Simulation summary

r2SCAN predicts that In2AlGaSe6 in R3m (2 + 2 superlattice) (remark: doubtful: it includes the strain energy of another functional's geometry) has a formation energy of -0.75 eV/atom. r2SCAN predicts that CdHgOTe in I2₁2₁2₁ ((1,1) superlattice) has a formation energy of -0.48 eV/atom. r2SCAN gives cubic triniobium tin a formation energy of -0.23 eV/atom. As measured, NbSn0.3333 (alloy, Pm-3n) has a formation enthalpy of -21.59 kJ/mol (298 K, Knudsen effusion mass spectrometry at high temperature). optB88-vdW predicts that MgAu₂Al in P6₃/mmc (remark: doubtful: it includes the strain energy of another functional's geometry) has a formation energy of -0.55 eV/atom. HSE06 predicts that rutile SnO2 in P42/mnm (remark: doubtful: it includes the strain energy of another functional's geometry) has a formation energy of -1.68 eV/atom. In experiments on it, the formation enthalpy is -582.96 kJ/mol. PBEsol gives ordered Na₀.₅Li₀.₅BC in P6̄m2 ((4,4) superlattice) a formation energy of -0.21 eV/atom. HSE06 gives BaSrCaMgCd₂Sb₂As₂ in Cm ((1,1) superlattice) a formation energy of -0.90 eV/atom. rSCAN gives ordered Mo₀.₅W₀.₅Al₅ in P312 ((1,1) superlattice) a formation energy of -0.23 eV/atom. r2SCAN gives In3P2As in I-4m2 a formation energy of -0.37 eV/atom. r2SCAN predicts that CsRbHfF₄Br₂ in P2/m ((2,2) superlattice) has a formation energy of -3.16 eV/atom. LDA predicts that LiCuSiS₃ in P1 ((2,2) superlattice) (remark: doubtful: it includes the strain energy of another functional's geometry) has a formation energy of -0.86 eV/atom. LDA gives PbGe₅ in P2₁/m (remark: doubtful: it includes the strain energy of another functional's geometry) a formation energy of 0.14 eV/atom. PBEsol predicts that CdPbZr6 in P4/nmm (2 + 2 superlattice) has a formation energy of -0.16 eV/atom. r2SCAN predicts that LaSc₃As₄ in Cmmm has a formation energy of -1.60 eV/atom. r2SCAN gives Ta2Rh2CuAu in P4mm (1 + 1 superlattice) a formation energy of -0.34 eV/atom. PBEsol predicts that ordered NiPdGe₀.₅Si₀.₅ in P4mm ((1,1) superlattice) has a formation energy of -0.42 eV/atom. HSE06 predicts that NiAs-type scandium monotelluride (remark: doubtful: it includes the strain energy of another functional's geometry) has a formation energy of -1.32 eV/atom. PBEsol gives ScGa₂ in P6/mmm a formation energy of -0.61 eV/atom. HSE06 predicts that ZrTiSi in P4/nmm ((1,1) superlattice) has a formation energy of -0.46 eV/atom. PBEsol+D3 predicts that Ba₂CaMgPb₂ in Pmc2₁ ((1,1) superlattice) (remark: doubtful: it includes the strain energy of another functional's geometry) has a formation energy of -0.64 eV/atom. PET-OMat-S (machine-learned potential) gives chromium monocarbide (CrC) in P6₃/mmc a formation energy of 0.00 eV/atom. PBEsol gives orthorhombic Ti₃Sn a formation energy of -0.36 eV/atom. r2SCAN gives VCrB₂ in Amm2 ((1,1) superlattice) a formation energy of -0.65 eV/atom. AM05 gives Co₂ZrSi₂ in I4/mmm (remark: doubtful: it includes the strain energy of another functional's geometry) a formation energy of -0.91 eV/atom.